r2SCAN+rVV10 predicts that potassium strontium nickel germanide (K2SrNi4Ge4) (I4/mmm, no. 139) has a formation energy of -0.31 eV/atom. Measurements on Nb2O7Sr2 (Cmc21) find an optical gap of 3.87 eV (at an unstated temperature, by diffuse reflectance, on a powder). HSE06 hybrid DFT predicts that layered perovskite Nb2O7Sr2 (Cmc21, no. 36) has a computed band gap of 4.20 eV. RPBE gives the (31-2) surface of Li2Ni2InO5 (C2/m) (slab: large) an adsorption energy of O by RPBE of 2.82 eV. r2SCAN meta-GGA predicts that the (100) surface of Pt2RhO6 (P42/mnm) has a work function of 6.74 eV. r2SCAN meta-GGA gives the (211) facet of BeGeP2 (I-42d, no. 122) a surface energy of 1.22 J/m2. G₀W₀@r2SCAN gives Ga3IO8 (Cmmm, no. 65) a computed band gap by G0W0 of 2.37 eV. r2SCAN+rVV10 gives Be6Hg32LiMoSe40 (P-4, no. 81) a density of 7.62 g/cm³, an energy above competing phases of 64 meV/atom, a cohesive energy of 2.37 eV/atom and a states at Fermi level of 0.05 per eV per atom. r2SCAN+rVV10 gives potassium strontium gold telluride (KSrAuTe) (P4/mmm, no. 123) (face: (0 0 1)) a mean surface energy of the equilibrium shape of 0.33 J/m², a share of the equilibrium shape on its main form of face of 61 %, a flatness of the equilibrium shape of 1.26, an elongation of the equilibrium shape of 1, a formation energy of a 5 nm particle of -0.941 eV per atom and a share of the equilibrium shape on {001} of 37 %. r2SCAN meta-GGA predicts that gallium fluoride (GaF2) (Pnma, no. 62) has a volume of 14.7 Å³/atom. r2SCAN meta-GGA gives terbium cobalt iodide (Tb2Co2I) (P63/mmc, no. 194) (remark: 4f moments left out; the magnetic order is undecided) a largest atomic moment of 1.66 μB, a magnetisation of 0.27 T, a size of the spin polarisation at Fermi level of 17 % and a lead of parallel spins over the best other order of 3 meV per magnetic atom. r2SCAN meta-GGA predicts that the (131) facet of intermetallic Sc5In7Sn8 (P4/m, no. 83) has a surface energy of 0.41 J/m2. r2SCAN+rVV10 predicts that TiSiSe (P4/nmm) has a bulk modulus of 94 GPa. r2SCAN meta-GGA predicts that phenakite-type Be2GeO4 has a hole self-trapping energy of 0.82 eV and a depth of the self-trapped hole's level of 2.08 eV. r2SCAN+U gives the (100) surface of MnAl2O4 spinel (Fd-3m) a surface energy of 1.48 J/m2. r2SCANh predicts that Ge11O24Pd (C2/c, no. 15) has a density of 6.51 g/cm³. r2SCAN meta-GGA gives hafnium niobium germanide (Hf2Nb3Ge4) (Pnma, no. 62) a formation energy of -0.69 eV/atom.